| Formula | Symmetry | Case | Method | Remark | Result | observed |
|---|---|---|---|---|---|---|
| Fe4LaRbAs4 | #123 | - | r²SCAN | - | shear modulus 30 GPa; Young modulus 76 GPa | - |
| Zn4Te3S | Pmn21 | - | r2SCAN, of the electrons alone, at long wavelengths | - | real part of the refractive index 2.683; birefringence Δn 0.029 | - |
| Au2Ba3O | #63 | - | r2SCAN+rVV10 | - | shear modulus 9 GPa; Young modulus 25 GPa | - |
| Zn3BeTe4 | P-43m | - | PBEsol, with HSE06's band energies | - | acoustic scattering fraction of the p-type resistivity ρ_ac/ρ (nearest 5%) 10 %; hole transport lifetime τ_tr 42 fs; mobility of holes along the most favourable axis, computed using full matrix elements 150 cm² V⁻¹ s⁻¹; p-type Seebeck coefficient magnitude predicted by that model for 10¹⁸ carriers/cm³ 420 μV K⁻¹; m*_DOS,h (HSE06 bands) 0.78 m0; μ(m*_DOS/m_0)^(3/2) for holes 100 cm² V⁻¹ s⁻¹ | - |
| defect chalcopyrite Al2CdTe4 | - | - | r2SCAN+rVV10 | - | formation energy -0.55 eV/atom | - |
| NiCa2O4 | #139 | - | r²SCAN | the magnetic order is undecided | net spin moment 0.01 μB/atom | - |
| gittinsite (ZrCaSi2O7) | - | - | r2SCAN+rVV10 | - | net spin moment 0.00 μB/atom | - |
| IrCu | P4/nmm | - | r²SCAN | - | V/N 13.0 Å^3/atom | - |
| yttrium phosphate | #14 | - | r2SCAN+rVV10 | - | formation energy -3.33 eV/atom | - |
| bcc antimony | - | - | r2SCAN+rVV10 | - | hyperbolic bandwidth 0.00 eV; C* value in CIELAB colour space 1; CIE 1976 lightness (L*) 93.6; colour coordinate a* 1; b* value -1; minimum plasma energy over polarizations 11.67 eV | - |
| cuprous chromite | #166 | - | Boltzmann equation in r2SCAN+U | without scattering by spins | lattice thermal conductivity anisotropy κ_max/κ_min at 300 K (r2SCAN+U, BTE) 1.20; lattice thermal conductivity along the least conductive direction at 300 K (BTE, r2SCAN+U) 62.51 W/m-K; average κ_lat (r2SCAN+U, 300 K) 66.6 W/m-K | thermal conductivity = 5.5 W/(m K) (polycrystal, 300 K) |
| BiSbTeSe2 | R3m | - | HSE06+D3 | - | calculated electronic band gap 0.52 eV | BiSbTeSe2 (alloy, R-3m): band gap = 0.16 eV (300 K, onset of infrared transmittance) |
| Lu4Ba3O9 | #146 | temperature: 300 | HSE06 | - | HSE06 lattice thermal conductivity κ_lat in the c direction at 300 K from the phonon Boltzmann equation 1.52 W/m-K | - |
| Rh2LaGeP | #129 | - | r²SCAN | - | V/N 17.6 Å^3/atom | - |
| Y4N3 | R-3m | - | vdW-DF-cx | - | formation energy -1.66 eV/atom | - |
| forsterite (Mg2SiO4) | Pnma | - | r2SCAN+U | - | calculated direct band gap 5.66 eV | optical gap = 7.5 eV (forsterite, single crystal, onset of absorption, possibly excitonic, band gap may be higher, optical transmission) |
| roquesite (copper indium sulfide) | - | temperature: 300 | r²SCAN | - | κ_L along the highest-κ direction at 300 K (r2SCAN, BTE) 9.65 W/m-K; isotopically pure average lattice thermal conductivity at 300 K (r2SCAN, BTE) 9.23 W/m-K; proportion of heat-carrying phonon scattering due to four-phonon interactions in an r2SCAN BTE calculation at 300 K 21.6 %; cutoff MFP giving half of the total lattice thermal conductivity at 300 K by the BTE with the r2SCAN meta-GGA 231.5 nm; lattice contribution to the thermal conductivity along a at 300 K (Boltzmann transport, r2SCAN functional) 8.97 W/m-K; κ_ph(300 K) parallel to b from the Peierls–Boltzmann equation at the r²SCAN level 8.97 W/m-K | thermal conductivity = 0.037 W/(cm K), or 3.7 W/(m K) (chalcopyrite) |
| PN5S3F2 | #160 | - | r2SCAN+rVV10 | - | theoretical density 2.29 g/cc; energy relative to the most stable decomposition products 510 meV per atom; cohesive energy E_c 3.72 eV/atom | - |
| HgCd4Se5 | R3m | - | AMSET without the carriers' screening of phonons (r2SCAN's bands fitted to HSE06's, with spin-orbit coupling) | - | relative contribution of polar optical phonons to electron scattering in the pure crystal at 300 K 97 %; n-type power factor anisotropy at 300 K (AMSET, best-axis peak over worst-axis value at the same doping) 1.1; AMSET-calculated best-axis power factor (PF) at 300 K, maximized over electron concentration 2.8 μW/(cm K²); electrical conductivity σ calculated with AMSET for 10¹⁹ cm⁻³ electron doping at 300 K 496 S/cm; μ_e (n = 10¹⁹ cm⁻³, 300 K, AMSET) 309 cm² V⁻¹ s⁻¹ | - |
| calcium pyrovanadate | #2 | - | HSE06 | - | net spin moment 0.00 μB/atom | - |
| GeSi2O6 | #5 | - | r2SCAN, quasi-harmonic to first order | - | r2SCAN-calculated average linear thermal expansivity at T = 300 K 7.64 ×10⁻⁶ K⁻¹; mean linear CTE (300–1000 K, r2SCAN) 9.4 ×10⁻⁶ K⁻¹; Grüneisen γ (300 K, r²SCAN) 0.46; (∂P/∂T)_V at 300 K (r2SCAN) 0.93 MPa/K | - |
| calcium dihydrogen arsenate | #2 | element: O, site: O2 | BSE on r2SCAN | - | Bethe-Salpeter exciton binding energy E_b of the first O 1s absorption peak 2.7 eV; X-ray linear dichroism (XLD) at the oxygen K edge 6.93 Mb | - |
| In3AsS2 | #71 | - | r²SCAN | - | V/N 22.4 Å^3/atom | - |
| Cu8Si | #139 | - | r²SCAN | - | V/N 11.5 Å^3/atom | - |
| CaSn4Te5 | R-3m | temperature: 300, mass of: Ca, mass: 118.7 | Boltzmann equation in r2SCAN+rVV10, with Ca's mass set to 118.7 | - | coherence fraction κ_C/(κ_P + κ_C) at 300 K from r2SCAN BTE calculations with one element's mass modified 34.29 %; four-phonon scattering fraction for heat-carrying modes at 300 K from the Boltzmann transport equation with r2SCAN and an altered atomic mass for one element 23.8 %; mean free path above which phonons carry half of the heat at 300 K (Boltzmann transport equation, r²SCAN, altered mass for one element) 3.4 nm; a-axis lattice thermal conductivity κ_lat at 300 K with mass substitution on one element (r2SCAN, phonon BTE) 1.31 W/m-K; κ_l,b (300 K, BTE, r2SCAN, mass substitution on one element) 1.31 W/m-K; c-axis lattice thermal conductivity at 300 K from the Boltzmann transport equation in r2SCAN with the atomic mass of one element altered 1.19 W/m-K | - |
| Pd2NiTe2 | #72 | - | r²SCAN | - | lowest principal value of ρ_e-ph at 300 K from the r2SCAN functional 33.67 μΩ-cm; r2SCAN electrical resistivity anisotropy ratio (max/min) 1.23; r2SCAN electron-phonon resistivity at 77 K in the Ziman approximation 7.74 μΩ-cm; temperature coefficient of the phonon-limited resistivity at 300 K in r2SCAN 0.346 % per K; electron mean free time in the Drude model at 300 K 9.82 fs; r2SCAN plasma frequency 3.63 eV | - |
| spinel ZnFe2O4 | Fd-3m | - | r2SCAN+U with the gap of HSE06, with independent particles | - | imaginary part of the film's refractive index at 248 nm 0.78; index of refraction of the film at 248 nm 2.58 | - |
| TiZrN2 | #166 | - | r²SCAN | - | shear modulus 167 GPa; Young modulus 415 GPa | - |
| Ti3InN2 | #194 | - | PBEsol with the coupling to phonons | - | electronic specific heat coefficient γ 12.03 mJ/(mol K²) | - |
| Pd2Zr | #139 | - | r²SCAN | - | shear modulus 32 GPa; Young modulus 90 GPa | - |
| WMo | Cmmm | (010) surface | r²SCAN | - | E_surf 3.27 J m-2 | - |
| K2TiO3 | Cmcm | - | HSE06 | without LO-TO splitting | top zone-centre optical mode 836 cm-1 | - |